First-principles data

PET-MAD-S 1.6 (machine-learned potential) run on GaCuMo2 [Pmmm] finished: volume = 14.2 Å³/atom
r²SCAN run on ordered ZnSe0.5Te0.5 [P3m1], pressure: 0.5 GPa finished: volume = 25.4 Å³/atom
r²SCAN run on Rb2SeI4 [I4/mmm], on the lattice of K2SeI4 finished: mean distance to the nearest neighbour = 3.070 Å, mean distance from the Rb site to its 8 nearest neighbours = 3.687 Å
Hartree-Fock run on CdZnMg4Se6 [C2/m] (remark: without LO-TO splitting) finished: highest zone-center phonon = 326 cm-1
r²SCAN run on Cd7S5Te2 [R3m] finished: volume = 28.0 Å³/atom
SCAN+rVV10 run on alpha-stannous sulfide, -2.25% [010] uniaxial strain, lateral dimensions fixed finished: uniaxial stress, positive in tension = -1.899 GPa
PBEsol run on CaFeCoP2 [I-4m2], on the lattice of BaFeCoP2 finished: density of states within about 0.2 eV of the Fermi level = 0.458 states/eV per atom
PET-OMat-S (machine-learned potential) run on Al3GaBAs5 [R3m] (remark: without LO-TO splitting) finished: highest zone-center phonon = 613 cm-1
SevenNet-0 (machine-learned potential) run on Zn4Hg2S3Se3 [P3m1] finished: formation energy = -0.53 eV/atom
r²SCAN run on ScCsTe2 [Ama2] finished: shear modulus (Hill average) = 2.94 GPa, Young's modulus (Hill average) = 7.63 GPa, Poisson's ratio (Hill average) = 0.297, longitudinal speed of sound in a polycrystal = 1.689 km/s, transverse speed of sound in a polycrystal = 0.908 km/s
LDA run on Mo3W4Nb2 [P-3m1] (remark: doubtful: it includes the strain energy of another functional's geometry) finished: formation energy = -0.04 eV/atom
r²SCAN run on Si3C [Imm2], -4.5% biaxial strain in the (001) plane, other dimensions held (remark: without LO-TO splitting) finished: highest zone-center phonon = 726 cm-1
optB88-vdW run on fluorite-type BaBr2 [Fm-3m] finished: calculated smallest direct gap = 4.632 eV
r²SCAN run on Mn2CoGe [F-43m] (remark: doubtful: the run may have ended in a false, metastable or unconverged electronic or spin state) finished: lowest optical phonon at the zone centre (negative if imaginary) = 154.3 cm⁻¹
SevenNet-l3i5 (machine-learned potential) run on Nb6C2ON3 [Cm], +2.4% (001) biaxial strain finished: energy relative to the unstrained cell = 16.14 meV/atom, mean in-plane stress, positive in tension = 8.950 GPa
LDA run on lithium aluminum ditelluride [P-3m1] finished: volume = 22.8 Å³/atom
PET-MAD-S 1.6 (machine-learned potential) run on ZrSc3As2 [P-4m2] finished: shear modulus (Hill average) = 45.52 GPa, Young's modulus (Hill average) = 115.5 GPa, elastic constant C11 = 118.4 GPa, elastic constant C12 = 64.28 GPa, elastic constant C13 = 48.30 GPa, elastic constant C33 = 199.3 GPa
r²SCAN run on Cs2H2FCl3 [Fmm2], +2.4% strain applied along the [100] axis finished: lattice constant a = 8.961 Å, lattice constant b = 9.968 Å, lattice constant c = 10.20 Å, density = 2.868 g/cm³, mean distance to the nearest neighbour = 1.939 Å, shortest distance from Cs to its first shell of neighbours = 3.512 Å
r²SCAN run on Nb2MoTaTi2C6 [C2], -1% (001) biaxial strain finished: density of states within about 0.4 eV of the Fermi level = 0.320 states/eV per atom, energy relative to the unstrained cell = 4.314 meV/atom, mean in-plane stress, positive in tension = -6.563 GPa
HSE06 run on AlGa2Co3 [P4/mmm] finished: volume = 11.3 Å³/atom
PET-OMat-S (machine-learned potential) run on IrGe [Pnma] finished: highest zone-centre vibration of the computed cell = 252.7 cm⁻¹
r²SCAN run on MgHf3As4 [Pm-3m] finished: calculated band gap = 0.00 eV
PBEsol+DMFT run on MoZrHf2C4 [Pmmm] finished: largest lasting moment of a d shell in the paramagnet = 0.153 μB, largest instantaneous moment of a d shell = 1.744 μB, mass enhancement of the quasiparticles = 1.053
SCAN run on Ga3Rh [Pm-3m] (remark: doubtful) finished: mean Fermi velocity = 4.321 10⁵ m/s
r²SCAN run on In2Cd3Zn2S8 [F222] finished: density = 4.386 g/cm³, mean distance to the nearest neighbour = 2.399 Å, lattice constant a = 11.09 Å, lattice constant b = 11.22 Å, lattice constant c = 11.61 Å, mean distance from Zn to its 4 nearest neighbours = 2.362 Å
r2SCAN+SOC run on Fe3V [Pm-3m], +1% strain applied along the [111] axis (remark: doubtful) finished: magnetic moment = 1.19 μB/atom
PBEsol+D3(BJ) run on zincblende magnesium telluride finished: volume = 32.8 Å³/atom [experiment: MgTe (P63mc): volume 33.00 Å³/atom (diffraction)]
HSE06 run on SnHgCu2STe3 [Cm], pressure: 3 GPa finished: volume = 26.6 Å³/atom
r²SCAN run on InLiSeTe [R3m] finished: electron effective mass = 0.15 m_e
HSE06 run on kesterite Cu2ZnSnSe4 [I-4] finished: volume = 23.4 Å³/atom [experiment: Cu2ZnSnSe4 (I-42m): volume 22.93 Å³/atom (diffraction)]
PBEsol run on AgInTe2O8 [C2/m], +3% biaxial strain in the (001) plane, other dimensions held (remark: doubtful: the gap is so narrow that the bands may be crossed or inverted) finished: calculated band gap = 0.03 eV
PBEsol run on In6Zn3Hf2La [C2/m] (remark: without LO-TO splitting) finished: highest zone-center phonon = 208 cm-1